Crystal; Symmetry; Theory; Result; observed
γ-iron orthosilicate; -; DFT-LDA; "mean density of states in a window of roughly ±0.4 eV centred on EF 0.399 states/eV per atom; spin polarization near the Fermi level -99.94 %; largest on-site spin moment 3.654 μB"; Fe2SiO4 (olivine, Pnma): ordered moment 4.27 μB (for Fe, 40 K, neutron powder diffraction)
TaSi₂C₃; P3m1, trigonal; optB88-vdW; mean density of states in a window of roughly ±0.4 eV centred on EF 0.211 states/eV per atom; -